Computed values

Q: What does PBE give for monoclinic Cd2Sn2As3P in C2, monoclinic?
A: The cell volume per atom is 29 A^3/atom.

In the lab, Mn (I-43m) shows a volume of 12.20 Å³/atom (diffraction).
Q: What does PBEsol give for cubic manganese metal in Fm-3m, cubic?
A: The cell volume per atom is 10 A^3/atom.

Task: estimate the r²SCAN result for orthorhombic HfTi3O8 in Amm2, orthorhombic.
Answer: cell volume per atom 11 A^3/atom

Experimentally, BaN2 (C2/c) has a volume of 18.39 Å³/atom (295 K, diffraction).
Task: estimate the PBEsol result for monoclinic barium diazenide in C2/c, monoclinic.
Answer: cell volume per atom 18 A^3/atom

Q: What does SevenNet-l3i5 (machine-learned potential) give for Ta2AsP in P-6m2?
A: The cell volume per atom is 17 A^3/atom.

Q: What does Stillinger-Weber (force field) give for trigonal Cd2ZnSTe2 in P3m1, trigonal?
A: The cell volume per atom is 29 A^3/atom.

Q: What does PBE give for orthorhombic RuNbO4 in Cmmm, orthorhombic?
A: The cell volume per atom is 11 A^3/atom.

In the lab, Ni3Sn4 (C2/m) shows a volume of 17.86 Å³/atom (diffraction).
Task: estimate the LDA result for Ni3Sn4 in C2/m.
Answer: cell volume per atom 17 A^3/atom